rhombohedral Co₃Pd₃Ni (112̄0) (R3m, rhombohedral), d_slab = 6.5 Å by vdW-DF2 => electronic DOS in a window of about ±0.2 eV centered on the Fermi energy 1.244 states/eV per atom, spin polarization near the Fermi level -69.84 %, maximum site-projected spin moment 1.984 Bohr magnetons
Co6PdPt3Ni6 (Fmm2) by GGA-PBEsol => average volume per atom 11.7 Å3/atom
monoclinic GeSi₅C₅Sn (P2, monoclinic) by HSE06 => calculated widest gap in the density of states around E_F 0.769 eV, calculated electronic gap between occupied and empty levels 0.769 eV
orthorhombic Y₃AsP₂O₁₂ (C222, orthorhombic) by DD-RSH-CAM => calculated band gap 8.99 eV
orthorhombic Mn₂Fe₂CoPd₂Ni (Fmmm, orthorhombic) by HISS => net magnetic moment μ 2.25 μ_B/atom
orthorhombic AuCuZn₂ (100) (Pmmn, orthorhombic), d_slab = 6.6 Å by r2SCAN+D3(BJ)-ATM (remark: doubtful) => electronic DOS in a window of about ±0.2 eV centered on the Fermi energy 0.353 states/eV per atom
tetragonal ErV₂Ga₄ (I4/mmm, tetragonal) by GGA-PBEsol => a-axis length 6.541 Å, unit-cell edge length c 5.139 Å, crystal density 8.278 g/cm^3, mean distance to the closest neighbouring atom 2.612 Å, minimum atomic pair distance r_min 2.570 Å [measured: a = 6.585, c = 5.237 Å (diffraction)]
La4ZnAl2 (R-3m), (10-11) surface, 4.5 Å film by GGA-PBEsol => electron work function 2.67 eV